AlGaKSe4Tl [P-42c]
functional: HSE06
theoretical bandgap energy: 2.2 eV

Co8Ga3Li3Sn5Ta8 [R3m]
functional: r2SCAN
B0: 175 GPa

BiO3Y [Pnma]
functional: r2SCAN
V/N: 15 Å³/atom

Be2Zr [P6/mmm]
functional: r2SCAN
modulus of elasticity in shear: 101 GPa
Young's modulus E: 237 GPa

Cu3HgMg3O8Sb [R-3m]
functional: HSE06
theoretical fundamental gap including spin–orbit effects: 2.62 eV

AlBiTi5 [I4/mmm]
functional: r2SCAN
crystallographic density Dx: 6.18 g/cm^3
energy above the convex hull of competing phases: 34 meV per atom
cohesive energy Ec: 4.43 eV per atom
D(EF): 0.74 per eV per atom

ordered MgTe0.25Se0.75 [R3m]
functional: a hybrid's calculation of manganese's light (HSE06 ΔSCF on r²SCAN+U's structure, scaled to measurement)
luminescence energy of divalent manganese: 2.22 eV

In2O7Ti2 [Fd-3m]
functional: PBEsol
B0: 195 GPa

ordered Sn0.75Ge0.25S2 [R-3m]
functional: G₀W₀@r²SCAN
one-shot GW band gap: 1.85 eV

Ni12SbTi3 [Im-3m]
functional: r2SCAN
B0: 206 GPa

Nb4O5 [Cmmm]
functional: r2SCAN
B0: 229 GPa

Sc2Ti2Cu2C3 [P-3m1], (0001) surface
functional: the study of adsorption in HSE06 (starting from r²SCAN's structures)
Ead of H using HSE06: -0.11 eV

CeLa2O10Ti2Y [Pm], helium interstitial (He_i)
functional: PBEsol
single-atom helium binding energy in the host: -0.48 eV
relaxation volume of one He interstitial: 3.4 Å^3
M_tot(host cell + one He atom) − M_tot(host cell): 0.00 μB

C6Ga3Hf10PbSn [P3m1]
functional: r2SCAN
V/N: 16 Å³/atom

Co4SnZr [F-43m]
functional: r2SCAN
V/N: 14 Å³/atom

Zr2IrAu2Zn [Amm2]
functional: LDA
V/N: 17 Å³/atom